[DFT-PBEsol] Ge4SnSiN8 (space group Pm) (remark: doubtful): E_form = -0.21 eV atom⁻¹
[DFT (LDA)] Li5CuNb2S8 (space group P1, #1), dopants on nearby sites (remark: doubtful: it includes the strain energy of another functional's geometry): pair interaction energy E_int (negative values indicate attraction) = 0.001 eV
[PBE0@PBE] SiGe (space group Ama2), (010) surface, 5.5 Å film, hydrogen-capped: computed direct gap Eg,dir = 3.328 eV
[PET-OMat-S (machine-learned potential)] ordered Ta0.5Nb0.5N (space group P-6m2, #187): atomic volume = 10.8 Å³ per atom
[B3LYP] GeTi3O8 (space group C2/m, #12): computed widest band gap in the vicinity of the Fermi level = 3.290 eV, computed ε(lowest unoccupied) − ε(highest occupied) = 3.290 eV
[DFT-PBE] ordered InP0.6As0.4(100) (space group Imm2, #44), 8.6 Å slab: ionisation energy = 5.09 eV
[DFT-PBE] HgZn2Sn3P6 (space group P-4m2, #115), substitutional indium impurity at the tin site (site 2 of 2), 1 in every 6 substituted: ΔE_sub = 0.35 eV
[r2SCAN+D3(BJ)] Rb2Al2As2O7 (space group Imm2, #44), substitutional nitrogen impurity at the oxygen site (3-fold site), doped with 7.14% nitrogen: computed widest band gap in the vicinity of the Fermi level = 2.175 eV, computed ε(lowest unoccupied) − ε(highest occupied) = 1.587 eV
[DFT-PBEsol] tetragonal germania(001), 4.3 Å slab: electron affinity = 6.24 eV
[PET-OMAD-S (machine-learned potential)] Cs4SnGeI7Cl5 (space group P1, #1): atomic volume = 37.9 Å³ per atom
[DFT-PBE] TiCuAl4 (space group I-4m2, #119): N(E) within ~0.4 eV of EF = 0.449 states/eV per atom
[revPBE] ReMoW2S8, freestanding sheet (remark: doubtful: it includes the strain energy of another functional's geometry): E_mix (reference: MoWS4 and ReWS4 sheets of the same type) = 3.936 meV atom⁻¹
[DFT-PBEsol] orthorhombic nickel germanide(010), 5.1 Å slab: work function Φ = 4.58 eV
[DFT-PBEsol] YScIn2N4 (space group Pmmm, #47), neutral indium vacancy defect, supercell size: 32 atoms: average displacement of first-nearest-neighbor atoms away from the defect site = 0.145 angstrom, largest host-atom relaxation distance = 0.180 angstrom
[DFT-PBE] PtBi2 (platinum dibismuthide) (space group I4/mmm, #139), (100) slab, 6.8 Å slab: surface energy γ = 0.59 J m-2
[DFT-HSE06] rutile SnO2 (space group P42/mnm), (001) surface, 6.5 Å film: ionisation energy = 8.15 eV; vs experiment: SnO2 (P42/mnm): ionisation energy = 8.6 eV
[DFT-PBEsol] HfCoNiSi2 (space group C2/m, #12), neutral cobalt antisite on the hafnium site, supercell size: 30 atoms, reference: pure elements: formation energy = 3.61 eV
[DFT (LDA)] HfZrSn2S8 (space group Pm, #6), freestanding sheet, 1-layer: computed bandgap = 1.19 eV
[DFT-PBEsol] AgCrS2 (silver chromium disulfide) (space group R3m, #160): computed bandgap = 0.49 eV
[SevenNet-l3i5 (machine-learned potential)] fcc tin, neutral interstitial oxygen atom, supercell size: 27 atoms, reference: pure elements: formation energy = -1.67 eV
[SevenNet-l3i5 (machine-learned potential)] In3Ga3TeSe5 (space group Pm, #6): Hill shear modulus = 19.11 GPa, VRH-averaged elastic modulus E = 49.42 GPa, frequency of the highest optical mode at Γ in the computed cell = 143.8 1/cm, enthalpy of mixing ΔH_mix from the P2/m end members InGaTe2 and InGaSe2 = 3.924 meV atom⁻¹, Voigt-Reuss-Hill Poisson ratio ν_VRH = 0.293, longitudinal sound velocity vl (polycrystalline) = 3.324 km s⁻¹
[HSE06@PBE] clinoenstatite-type magnesium metagermanate(001), 10.3 Å slab: electron affinity = 4.12 eV
[DFT-PBE] fluorite-type PtIn2(111), 18.7 Å slab: N(E) within ~0.2 eV of EF = 0.453 states/eV per atom
[PET-MAD-S 1.6 (machine-learned potential)] TiMoSSe3 (space group P3m1, #156), neutral sulfur vacancy defect, supercell size: 24 atoms, reference: pure elements (remark: doubtful: it includes the strain energy of another functional's geometry): formation energy = 3.37 eV
[DFT-PBE] C15b ZrNi5 (remark: doubtful): N(E) within ~0.4 eV of EF = 1.136 states/eV per atom, spin polarisation near the Fermi level = -19.38 %
[r2SCAN+rVV10] InSe (indium monoselenide) (space group R3m, #160), freestanding sheet, 2-layer: electron affinity = 4.46 eV; vs experiment: InSe (layered, R3m): electron affinity = 4.45 eV (few layers)
[DFT-PBEsol] WHfSTe3, neutral S vacancy in a sheet, 36-atom cell: z_max − z_min of the atomic positions = 4.031 angstrom, average displacement of first-nearest-neighbor atoms away from the defect site = -0.083 angstrom, largest host-atom relaxation distance = 0.180 angstrom
[DFT-r2SCAN] AgCuAl2(110) (space group P4mm, #99), 6.0 Å slab: N(E) within ~0.2 eV of EF = 0.347 states/eV per atom
[DFT (LDA)] CrGeTe2(100) (space group Pnnm, #58), 6.8 Å slab (remark: doubtful): work function Φ = 4.35 eV
[DFT-PBE] TiMo2(010) (space group P2_1/m, #11), 6.6 Å slab: work function Φ = 4.22 eV
[DFT-PBEsol] Al2CoCu (space group P4/mmm), (110) surface, 6.0 Å film: mean NN distance = 2.454 angstrom, height difference between the highest and lowest nuclei in the film = 4.197 angstrom, minimum nearest-neighbour distance = 2.378 angstrom
[DFT-PBEsol] Ga2Al2Sb3As (space group Fmm2, #42): Hill shear modulus = 32.15 GPa, VRH-averaged elastic modulus E = 81.15 GPa, frequency of the highest optical mode at Γ in the computed cell = 339.1 1/cm, enthalpy of mixing ΔH_mix from the P-4m2 end members GaAlSb2 and GaAlAs2 = 13.47 meV atom⁻¹